Calculated properties

| compound | symmetry | method | average volume per atom [Å³ per atom] | experiment |
|---|---|---|---|---|
| Hf3Ta4TiSi4 | Amm2 | r²SCAN | 17 | - |
| germanium carbide | P4_2/mnm | GGA-PBEsol | 12 | - |
| Ag2ZnGeSe4 | Fmm2 | r²SCAN | 25 | - |
| Sc3RhAl3Si2 | P-62m | r²SCAN | 17 | - |
| Cd4MnS4Se | I-4 | r²SCAN | 25 | - |
| Ag3Ga2AlSe6 | I-4 | r²SCAN | 25 | - |
| hexagonal diamond Si | P63/mmc | PET-OMat-S (machine-learned potential) | 20 | Si (Fd-3m): volume 20.02 Å³/atom (298 K, diffraction) |
| Hf3Zr3FeSe2 | P31m | r²SCAN | 19 | - |